Computed values

* InPS4 (I-4): r2SCAN+rVV10 highest Γ-point phonon frequency without LO–TO splitting 550 cm⁻¹, position of the strongest Raman peak between 120 and 400 cm⁻¹ 273 cm⁻¹, absolute Raman efficiency of the dominant line in the 120–400 cm⁻¹ window 2214.6 10⁻⁹ per cm and steradian, combined scattering efficiency of all Raman peaks from 120 to 400 cm⁻¹ (longitudinal optical phonons omitted) 3592.0 10⁻⁹ per cm and steradian, integrated intensity of the strongest Raman peak between 120 and 400 cm⁻¹ relative to the whole spectrum 47 %
* Rb3Bi2Cl9 (P321), window: 120 400: r²SCAN highest Γ-point phonon frequency without LO–TO splitting 286 cm⁻¹
* Li2Hf(CN2)3 (R-3c): r²SCAN highest Γ-point phonon frequency without LO–TO splitting 2288 cm⁻¹, position of the strongest Raman peak between 120 and 400 cm⁻¹ 283 cm⁻¹, absolute Raman efficiency of the dominant line in the 120–400 cm⁻¹ window 511.5 10⁻⁹ per cm and steradian, combined scattering efficiency of all Raman peaks from 120 to 400 cm⁻¹ (longitudinal optical phonons omitted) 926.8 10⁻⁹ per cm and steradian, integrated intensity of the strongest Raman peak between 120 and 400 cm⁻¹ relative to the whole spectrum 30 %
* YNi2Sb2 (P4/nmm): r²SCAN highest Γ-point phonon frequency without LO–TO splitting 254 cm⁻¹, wavenumber of the softest optical phonon -27 cm⁻¹
* CaMg4Pb2Ge (P4/mmm): r²SCAN highest Γ-point phonon frequency without LO–TO splitting 257 cm⁻¹, wavenumber of the softest optical phonon 22 cm⁻¹, ν(Ca) for oscillation in unison with its own images 88 cm⁻¹
* RaBaTi2O6 (R3m): r²SCAN highest Γ-point phonon frequency without LO–TO splitting 772 cm⁻¹, position of the strongest Raman peak between 120 and 400 cm⁻¹ 335 cm⁻¹, absolute Raman efficiency of the dominant line in the 120–400 cm⁻¹ window 1534.9 10⁻⁹ per cm and steradian, combined scattering efficiency of all Raman peaks from 120 to 400 cm⁻¹ (longitudinal optical phonons omitted) 3240.2 10⁻⁹ per cm and steradian, area of the strongest Raman peak at 120–400 cm⁻¹ normalized to the total area above 50 cm⁻¹ (LO phonons omitted) 34 %
* NaCaScBr6 (P312): r2SCAN+rVV10 highest Γ-point phonon frequency without LO–TO splitting 258 cm⁻¹, position of the strongest Raman peak between 120 and 400 cm⁻¹ 162 cm⁻¹, absolute Raman efficiency of the dominant line in the 120–400 cm⁻¹ window 150.5 10⁻⁹ per cm and steradian, combined scattering efficiency of all Raman peaks from 120 to 400 cm⁻¹ (longitudinal optical phonons omitted) 275.4 10⁻⁹ per cm and steradian, area of the strongest Raman peak at 120–400 cm⁻¹ normalized to the total area above 50 cm⁻¹ (LO phonons omitted) 41 %
* Li2CuP2 (P4/mbm): r²SCAN highest Γ-point phonon frequency without LO–TO splitting 436 cm⁻¹, wavenumber of the softest optical phonon 111 cm⁻¹, root-mean-square vibrational frequency 259 cm⁻¹
* BaCu2Sb4 (I4/mmm): r²SCAN highest Γ-point phonon frequency without LO–TO splitting 194 cm⁻¹, wavenumber of the softest optical phonon -38 cm⁻¹
* Cs4PtH4 (I4/mmm): r2SCAN+rVV10 highest Γ-point phonon frequency without LO–TO splitting 1983 cm⁻¹, frequency of the most intense IR-active mode 451 cm⁻¹, fraction of the total IR intensity in the strongest line 48 %, IR intensity of the strongest mode 4712 km/mol per formula unit, total integrated infrared absorption intensity per unit volume 39.51 km/mol per Å³
* LaTiNbO6 (Cm): r²SCAN highest Γ-point phonon frequency without LO–TO splitting 794 cm⁻¹, position of the strongest Raman peak between 120 and 400 cm⁻¹ 122 cm⁻¹, absolute Raman efficiency of the dominant line in the 120–400 cm⁻¹ window 482.3 10⁻⁹ per cm and steradian, combined scattering efficiency of all Raman peaks from 120 to 400 cm⁻¹ (longitudinal optical phonons omitted) 1317.6 10⁻⁹ per cm and steradian, integrated intensity of the strongest Raman peak between 120 and 400 cm⁻¹ relative to the whole spectrum 19 %
* MoO2Cl2·H2O (Pmn21): r²SCAN highest Γ-point phonon frequency without LO–TO splitting 3742 cm⁻¹, position of the strongest Raman peak between 700 and 1400 cm⁻¹ 772 cm⁻¹, absolute Raman efficiency of the dominant line in the 700–1400 cm⁻¹ window 2240.1 10⁻⁹ per cm and steradian, combined scattering efficiency of all Raman peaks from 700 to 1400 cm⁻¹ (longitudinal optical phonons omitted) 2804.0 10⁻⁹ per cm and steradian, integrated intensity of the strongest Raman peak between 700 and 1400 cm⁻¹ relative to the whole spectrum 49 %
* DyRu2P2 (I4/mmm): r²SCAN highest Γ-point phonon frequency without LO–TO splitting 420 cm⁻¹, wavenumber of the softest optical phonon 102 cm⁻¹, root-mean-square vibrational frequency 245 cm⁻¹
* Ba(ClO3)2·H2O (C2/c): r²SCAN highest Γ-point phonon frequency without LO–TO splitting 3717 cm⁻¹, position of the strongest Raman peak between 700 and 1400 cm⁻¹ 937 cm⁻¹, absolute Raman efficiency of the dominant line in the 700–1400 cm⁻¹ window 101.4 10⁻⁹ per cm and steradian, combined scattering efficiency of all Raman peaks from 700 to 1400 cm⁻¹ (longitudinal optical phonons omitted) 203.3 10⁻⁹ per cm and steradian, integrated intensity of the strongest Raman peak between 700 and 1400 cm⁻¹ relative to the whole spectrum 26 % [experiment: highest zone-centre phonon = 3582 cm⁻¹ (90 K, vibrational spectroscopy)]
* RbLaO2 (R-3m): r²SCAN highest Γ-point phonon frequency without LO–TO splitting 418 cm⁻¹, position of the strongest Raman peak between 120 and 400 cm⁻¹ 277 cm⁻¹, absolute Raman efficiency of the dominant line in the 120–400 cm⁻¹ window 246.3 10⁻⁹ per cm and steradian, combined scattering efficiency of all Raman peaks from 120 to 400 cm⁻¹ (longitudinal optical phonons omitted) 246.3 10⁻⁹ per cm and steradian, integrated intensity of the strongest Raman peak between 120 and 400 cm⁻¹ relative to the whole spectrum 99 %
* Li4RuRhSi3 (P3m1): r²SCAN highest Γ-point phonon frequency without LO–TO splitting 482 cm⁻¹, wavenumber of the softest optical phonon 154 cm⁻¹, root-mean-square vibrational frequency 304 cm⁻¹
* KIO3 (R-3): r²SCAN highest Γ-point phonon frequency without LO–TO splitting 797 cm⁻¹, position of the strongest Raman peak between 700 and 1400 cm⁻¹ 777 cm⁻¹, absolute Raman efficiency of the dominant line in the 700–1400 cm⁻¹ window 484.3 10⁻⁹ per cm and steradian, combined scattering efficiency of all Raman peaks from 700 to 1400 cm⁻¹ (longitudinal optical phonons omitted) 597.7 10⁻⁹ per cm and steradian, integrated intensity of the strongest Raman peak between 700 and 1400 cm⁻¹ relative to the whole spectrum 37 %
* CaFe2As2 (I4/mmm): r²SCAN highest Γ-point phonon frequency without LO–TO splitting 266 cm⁻¹, wavenumber of the softest optical phonon 109 cm⁻¹, ν(Ca) for oscillation in unison with its own images 111 cm⁻¹
* BaCu2As2 (I4/mmm): r²SCAN highest Γ-point phonon frequency without LO–TO splitting 188 cm⁻¹, wavenumber of the softest optical phonon -36 cm⁻¹
* LiGe (I41/amd): r²SCAN highest Γ-point phonon frequency without LO–TO splitting 380 cm⁻¹, wavenumber of the softest optical phonon 61 cm⁻¹, root-mean-square vibrational frequency 235 cm⁻¹
* LiGa(TeO3)2 (P21/c), window: 120 400: r²SCAN highest Γ-point phonon frequency without LO–TO splitting 717 cm⁻¹
* K3MoO3(PO4) (C2/m): r²SCAN highest Γ-point phonon frequency without LO–TO splitting 1142 cm⁻¹, absolute Raman efficiency of the dominant line in the 120–400 cm⁻¹ window 23.6 10⁻⁹ per cm and steradian, combined scattering efficiency of all Raman peaks from 120 to 400 cm⁻¹ (longitudinal optical phonons omitted) 138.2 10⁻⁹ per cm and steradian, integrated intensity of the strongest Raman peak between 120 and 400 cm⁻¹ relative to the whole spectrum 6 %
* AlP2 (Pa-3): r²SCAN highest Γ-point phonon frequency without LO–TO splitting 503 cm⁻¹, wavenumber of the softest optical phonon 129 cm⁻¹, root-mean-square vibrational frequency 287 cm⁻¹
* Li2PtSi2 (I4_1/amd): r²SCAN highest Γ-point phonon frequency without LO–TO splitting 534 cm⁻¹, wavenumber of the softest optical phonon 87 cm⁻¹, root-mean-square vibrational frequency 310 cm⁻¹
* PbZr(BO3)2 (R-3): r²SCAN highest Γ-point phonon frequency without LO–TO splitting 1240 cm⁻¹, position of the strongest Raman peak between 120 and 400 cm⁻¹ 370 cm⁻¹, absolute Raman efficiency of the dominant line in the 120–400 cm⁻¹ window 121.0 10⁻⁹ per cm and steradian, combined scattering efficiency of all Raman peaks from 120 to 400 cm⁻¹ (longitudinal optical phonons omitted) 166.2 10⁻⁹ per cm and steradian, integrated intensity of the strongest Raman peak between 120 and 400 cm⁻¹ relative to the whole spectrum 32 %
* HfSe2 (R-3m): r2SCAN+D4 highest Γ-point phonon frequency without LO–TO splitting 220 cm⁻¹
* NaTlTe2 (P-6m2): r2SCAN+rVV10 highest Γ-point phonon frequency without LO–TO splitting 155 cm⁻¹, wavenumber of the softest optical phonon 39 cm⁻¹, ν(Na) for oscillation in unison with its own images 138 cm⁻¹
* cotunnite-type SnCl2 (Pnma): r2SCAN+rVV10 highest Γ-point phonon frequency without LO–TO splitting 254 cm⁻¹, position of the strongest Raman peak between 120 and 400 cm⁻¹ 202 cm⁻¹, absolute Raman efficiency of the dominant line in the 120–400 cm⁻¹ window 634.4 10⁻⁹ per cm and steradian, combined scattering efficiency of all Raman peaks from 120 to 400 cm⁻¹ (longitudinal optical phonons omitted) 1589.6 10⁻⁹ per cm and steradian, integrated intensity of the strongest Raman peak between 120 and 400 cm⁻¹ relative to the whole spectrum 27 %
* KBrCl (I4/mmm): r2SCAN+rVV10 highest Γ-point phonon frequency without LO–TO splitting 254 cm⁻¹, position of the strongest Raman peak between 120 and 400 cm⁻¹ 181 cm⁻¹, absolute Raman efficiency of the dominant line in the 120–400 cm⁻¹ window 2919.1 10⁻⁹ per cm and steradian, combined scattering efficiency of all Raman peaks from 120 to 400 cm⁻¹ (longitudinal optical phonons omitted) 4344.4 10⁻⁹ per cm and steradian, integrated intensity of the strongest Raman peak between 120 and 400 cm⁻¹ relative to the whole spectrum 49 %
* double perovskite Cs2NaInCl6: r2SCAN+rVV10 highest Γ-point phonon frequency without LO–TO splitting 298 cm⁻¹, absolute Raman efficiency of the dominant line in the 120–400 cm⁻¹ window 109.5 10⁻⁹ per cm and steradian, combined scattering efficiency of all Raman peaks from 120 to 400 cm⁻¹ (longitudinal optical phonons omitted) 209.0 10⁻⁹ per cm and steradian, integrated intensity of the strongest Raman peak between 120 and 400 cm⁻¹ relative to the whole spectrum 50 % [experiment: highest zone-centre phonon = 292 cm⁻¹ (powder, Raman spectroscopy)]
* LaPd2Al2 (P4/nmm): r²SCAN highest Γ-point phonon frequency without LO–TO splitting 295 cm⁻¹, wavenumber of the softest optical phonon 61 cm⁻¹, ν(La) for oscillation in unison with its own images 95 cm⁻¹
* CuBS2 (I-42d): r²SCAN highest Γ-point phonon frequency without LO–TO splitting 654 cm⁻¹, position of the strongest Raman peak between 120 and 400 cm⁻¹ 351 cm⁻¹, absolute Raman efficiency of the dominant line in the 120–400 cm⁻¹ window 607.4 10⁻⁹ per cm and steradian, combined scattering efficiency of all Raman peaks from 120 to 400 cm⁻¹ (longitudinal optical phonons omitted) 1554.5 10⁻⁹ per cm and steradian, integrated intensity of the strongest Raman peak between 120 and 400 cm⁻¹ relative to the whole spectrum 30 %